First-principles data

Task: estimate the r2SCAN+SOC result for NbPd2 (Immm) (+1.2% (001) biaxial strain).
Answer: cell volume per atom 15.8 A^3/atom

Q: What does hybrid DFT (HSE06) give for SbNiO3 (Pnma) (remark: not the ground state)?
A: The calculated bandgap is 0.00 eV.

Task: estimate the hybrid DFT (HSE06) result for Sr2MgO2I2 (C2/m).
Answer: calculated bandgap 4.51 eV

Q: What does evGW0@r2SCAN give for K2In3 (I4/mmm)?
A: The calculated minimum direct band gap is 0.796 eV.

Task: estimate the sX-LDA result for Ag3TeS3F (R3m).
Answer: cell volume per atom 23.4 A^3/atom

Task: estimate the r2SCAN0 result for MgHg3Se2Te2 (Cmm2) (remark: doubtful).
Answer: Im(ñ) at 589 nm 0.507

Task: estimate the SOGGA result for Sn6Ge5Si5 (P3m1).
Answer: formation energy per atom 0.11 eV/atom

Q: What does PET-MAD-S 1.6 (machine-learned potential) give for In6S7 (P2_1/m) (-0.8% strain applied along the [010] axis)?
A: The cell volume per atom is 23.3 A^3/atom.
In experiments on unstrained In6S7 (P21/m), the volume is 22.86 Å³/atom (diffraction).

Task: estimate the optB86b-vdW result for PbMgS2 (P3m1) (at 2 gigapascals).
Answer: directionally averaged hole effective mass (harmonic mean) 0.613 m_0

Q: What does r2SCAN+rVV10 give for Sc3Pd2Ag (P4/mmm)?
A: The formation energy per atom is -0.71 eV/atom.

Task: estimate the hybrid DFT (HSE06) result for In3AlP3As (P3m1) (-0.75% (0001) biaxial strain).
Answer: cell volume per atom 24.7 A^3/atom

Task: estimate the DFT (r2SCAN) result for YCuSnS3 (P2_1/m) (-1.5% (001) biaxial strain).
Answer: total energy per atom referenced to zero strain 2.724 meV per atom and average in-plane stress (σxx + σyy)/2 (tensile > 0) -1.349 GPa

Q: What does mTASK give for H3PO4 (Cm) (at 4 GPa)?
A: The CBM effective mass is 0.53 m_0.

Task: estimate the rVV10 result for Fe3Si (Fm-3m).
Answer: magnetization M 1.22 μ_B/atom
Experimentally, Fe3Si (Fm-3m) has a saturation moment per atom of 1.2 μB (saturation magnetization).

Q: What does DFT (r2SCAN) give for NbV7C8 (P3m1)?
A: The cell volume per atom is 10.3 A^3/atom.

Task: estimate the DFT (r2SCAN) result for Fe9Co2Ni (P4/mmm).
Answer: cell volume per atom 11.5 A^3/atom

Q: What does DFT (r2SCAN) give for Bi3SbV4O16 (P2) (+1.6% (100) biaxial strain) (remark: doubtful: two programs disagree under PBEsol)?
A: The directionally averaged hole effective mass (harmonic mean) is 1.395 m_0.

Task: estimate the DFT (r2SCAN) result for Ca2MgSbBi (Cmc2_1).
Answer: B0 34 GPa

Q: What does TPSS give for rutile-type ZrO2 (P4_2/mnm) (remark: doubtful: it includes the strain energy of another functional's geometry)?
A: The total energy with respect to the P3121 structure is -240.4 meV per atom.

Task: estimate the rVV10 result for C9H5N (P-1).
Answer: calculated bandgap 2.76 eV

Q: What does PET-OMat-S (machine-learned potential) give for NbCo3Si4 (R3)?
A: The lowest zone-center optical phonon frequency (negative if imaginary) is 111.2 cm-1.

Task: estimate the SG4 result for In3B3N4Sb2 (Amm2).
Answer: DOS near EF (about ±0.4 eV) 0.171 states/eV per atom

Task: estimate the MACE-MPA-0 (machine-learned potential) result for SnCdSSe (P2/m).
Answer: cell volume per atom 24.5 A^3/atom

Q: What does DFT (r2SCAN) give for Ba2Sr2Se3Te (Pmmm) (+1% biaxial strain in the (001) plane) (remark: doubtful)?
A: The CBM effective mass is 0.40 m_0.

Task: estimate the DFT-PBEsol result for RbYbS2 (P63/mmc).
Answer: CBM effective mass 0.50 m_0

Q: What does DFT-PBEsol give for Bi2InSe4Cl (C2/m)?
A: The directionally averaged hole effective mass (harmonic mean) is 0.437 m_0, the VRH shear modulus G is 21.47 GPa, the modulus of elasticity (Hill average) is 55.12 GPa, the Hill-averaged Poisson ratio is 0.284 and the longitudinal acoustic velocity (polycrystalline average) is 3.142 km s⁻¹.

Q: What does r2SCAN+D3(BJ) give for C10H20MgO12 (P-1)?
A: The unit-cell edge length a is 5.335 Å, the unit cell dimension b is 6.368 Å, the length of lattice vector c is 11.40 Å, the crystallographic density Dx is 1.652 g cm⁻³, the average nearest-neighbor distance is 1.114 Å and the distance from hydrogen to the closest atom in its first coordination shell is 0.971 Å.
In experiments on C10H20MgO12 (P-1), a = 5.568, b = 6.366, c = 11.62 Å (296 K, X-ray diffraction, on the paper's own axes).

Task: estimate the DFT (r2SCAN) result for Ga2AlP3 (Cm) (+1% (010) biaxial strain).
Answer: directionally averaged hole effective mass (harmonic mean) 0.329 m_0, total energy per atom referenced to zero strain 2.339 meV per atom and average in-plane stress (σxx + σyy)/2 (tensile > 0) 1.914 GPa

Task: estimate the r2SCAN+rVV10 result for CuO2 (R-3m) (remark: doubtful: it includes the strain energy of another functional's geometry).
Answer: total energy with respect to the Cmcm structure -5.21 meV per atom

Task: estimate the hybrid DFT (HSE06) result for MgAgZn2Se4 (Ama2).
Answer: DOS near EF (about ±0.4 eV) 0.333 states/eV per atom

Task: estimate the SOGGA result for Sc2Co3Si (P6_3/mmc).
Answer: formation energy per atom -0.67 eV/atom

Q: What does r2SCAN+D3(BJ) give for SbTeBr (P3m1)?
A: The median photon energy of the optical transitions is 3.370 eV.